Simulation summary

- Mg2Zn2Al, slab cut parallel to the (100) plane, ~13 Å thick, indexed on the ordered crystal's axes, outermost Mg replaced by In: mBEEF density of states within about 0.2 eV of the Fermi energy 0.402 states/eV per atom
- BaSr2FeO5, (010) film, about 12 Å thick (on the ordered crystal's own axes): r²SCAN total magnetic moment per atom 0.4 μ_B/atom
- BaSrZr2O6 [I-42m, tetragonal], (1 0 0) surface plane, t_film = 5.8 Å: PBE0@PBE calculated band-gap energy 5.8 eV
- scandium(II) oxide (ScO) [R-3m, rhombohedral], (11-20) surface plane, t_film = 13.1 Å: TASK work function φ 2.1 eV
- Cs2K2HgSb2 [R-3m, rhombohedral]: HSE06 unit-cell parameter a 6.227 Å, lattice parameter c 32.01 Å, mass density 3.653 g/cm3, average nearest-neighbor distance 3.314 Å, shortest interatomic contact 2.663 Å
- Hf2Au2In [P4_2/mnm, tetragonal], thallium on the indium site, 1 in every 8 substituted: PBEsol substitutional energy 0.6 eV
- Nb4O5 [P42/nmc], W substituting for Nb, 1 in 16: HSE06 density of states within about 0.4 eV of the Fermi energy 0.149 states/eV per atom
- Ti6SiC2N2 [C2/m, monoclinic]: PET-MAD-S 1.6 (machine-learned potential) atomic volume 12 Å3/atom
- AgCuIn2S4 [I-42m, tetragonal]: r²SCAN atomic volume 23 Å3/atom
- strontium monotelluride (SrTe) [P6_3/mmc, hexagonal], (10-10) surface plane, t_film = 8.0 Å: r²SCAN calculated direct band gap 2.494 eV [observed: bulk SrTe (Fm-3m): smallest direct gap 3.6 eV (optical spectroscopy)]
- Li3BiO4 [I-43m]: SCAN m_e* 0.48 m0
- Zr2AgIn [I4/mmm, tetragonal], lead on the indium site, 1 in every 8 substituted: r2SCAN+rVV10 substitutional energy 0.1 eV
- Pt7Cu [Fm-3m, cubic], nickel on the platinum site (next to 12 Pt), 1 in every 28 substituted: HSE06 substitutional energy 0.2 eV
- Ca3AuIn3Ge2 [P-62m, hexagonal], (10-10) surface plane, t_film = 19.0 Å: optB88-vdW work function φ 3.3 eV
- PrCo2B2 [I4/mmm, tetragonal], (1 0 1) surface plane, t_film = 9.9 Å: PBEsol maximum spin magnetic moment on a single atom 2.017 Bohr magnetons
- WRu5Al4 [P4/mmm, tetragonal], neutral ruthenium-on-aluminum antisite defect (next to 5 Al, 8 Ru and 1 W), 40-atom supercell: r²SCAN (remark: doubtful: the result may have an error that comes from the set-up or the analysis) average outward breathing displacement of the defect's nearest neighbours 0.003 Å
- La2PdGa [P4/mmm, tetragonal], (1 1 0) surface plane, t_film = 7.7 Å: HSE06 work function φ 3.0 eV
- NaIn2I3 [Immm, orthorhombic]: r²SCAN atomic volume 40 Å3/atom
- yttrium monoaluminate (YAlO3) [Pmc2_1, orthorhombic], (1 1 0) surface plane, t_film = 11.8 Å: HSE06 calculated direct band gap 5.372 eV
- CaVB4 [P6/mmm, hexagonal]: vdW-DF-cx density of states within about 0.2 eV of the Fermi energy 0.388 states/eV per atom
- MoFe3Co [P1]: EAM (force field) bulk elastic modulus 183 GPa
- Y2N [I41/amd]: r2SCAN+rVV10 density of states within about 0.4 eV of the Fermi energy 0.822 states/eV per atom
- Fe2Pt2Ni5, slab cut parallel to the (100) plane, ~12 Å thick, indexed on the ordered crystal's axes, outermost Ni replaced by Pd: LDA total magnetic moment per atom 1.0 μ_B/atom
- monoclinic zirconium(IV) oxide [P2_1/c, monoclinic], antimony on the zirconium site, 1 in every 16 substituted: r2SCAN+D3(BJ)-ATM substitutional energy 8.1 eV